Calculations on InGaAl₂Sb₄ (P222, no. 16) (+1.12% [010]/[100] shear strain) with WC yield a DOS within ~0.2 eV of E$_{F}$ of 0.372 states/eV per atom. Calculations on CoNi$_{2}$CuSn$_{4}$ (P3m1, #156) with PET-OMat-S (machine-learned potential) yield a lowest optical-branch frequency at the BZ center (negative for an imaginary mode) of 73.23 cm-1. With TASK, we obtain for rutile SnO2 (P42/mnm) (-2.25% biaxial strain in the (100) plane, other dimensions held) a computed smallest valence-to-conduction band gap at the same k-point of 3.369 eV. Experimentally, unstrained SnO2 (rutile, P42/mnm) has a band gap of 3.7 eV (0 K). Calculations on C8H9NSe (P-1) (+0.75% biaxial strain in the (001) plane) with HSE06+D3(BJ) yield a computed band-gap energy of 2.9 eV. Calculations on CsBaHgBi (F-43m, #216) (with the lattice vectors of RbBaHgBi) with WC yield a hole conductivity effective mass (directional harmonic mean) of 0.289 mₑ. Calculations on SrP$_{3}$ (C2/m, #12) (external pressure of 1 GPa) with sX-LDA yield a computed band-gap energy of 0.0 eV. Calculations on 15R-SiC (-1.6% uniaxial deformation along [1-100]) with PET-OMAD-S (machine-learned potential) yield an atomic volume of 10 A^3/atom. When unstrained SiC (P3m1) is measured, the volume is 10.34 Å³/atom (diffraction). Calculations on La$_{4}$Ti$_{3}$O$_{12}$ (R-3, #148) (under biaxial strain of -2% in the (11-20) plane) with PET-MAD-S 1.6+D3(BJ) (machine-learned potential) yield an atomic volume of 12 A^3/atom. In the lab, unstrained La4Ti3O12 (R-3) shows a volume of 12.33 Å³/atom (diffraction). With r2SCAN meta-GGA, we obtain for Ge4SPoTe2 (Fmm2) an E$_{f}$ of 0.0 eV per atom. With WC, we obtain for LaY$_{4}$In$_{5}$ (P4/mmm, #123) a computed band-gap energy of 0.0 eV. With DFT-LDA, we obtain for YCo2B2 (I4/mmm) a DOS within ~0.2 eV of E$_{F}$ of 0.320 states/eV per atom. With HSE06 hybrid DFT, we obtain for Al$_{2}$SnTe (I-42d, #122) a computed smallest valence-to-conduction band gap at the same k-point of 1.768 eV and a hole conductivity effective mass (directional harmonic mean) of 0.215 mₑ. Calculations on ordered Sc$_{0.6}$In$_{0.4}$N (Immm, #71) with GGA-PBEsol yield a speed of sound (shear waves, polycrystal) of 4.510 km s⁻¹ and a θ$_{D}$ from the mean sound velocity of 655.2 K. Calculations on ZrSnS4 (P-4m2) with r2SCAN meta-GGA yield a CBM effective mass of 0.44 mₑ. Calculations on VTi2Si3C6 (P3m1) (+2% uniaxial strain along [11-20]) with r²SCAN+rVV10 yield a DOS within ~0.4 eV of E$_{F}$ of 0.283 states/eV per atom, an energy relative to the unstrained structure of 4.276 meV atom⁻¹ and a uniaxial normal stress (compression negative) of 5.933 GPa. Calculations on ordered As$_{2}$Te$_{1.5}$S$_{1.5}$ (Cm, #8) (under biaxial strain of -1.2% in the (001) plane) with HSE06+D3 yield a computed smallest valence-to-conduction band gap at the same k-point of 1.407 eV, an energy relative to the unstrained structure of 1.806 meV atom⁻¹ and an average in-plane normal stress (+ tensile, − compressive) of -0.816 GPa.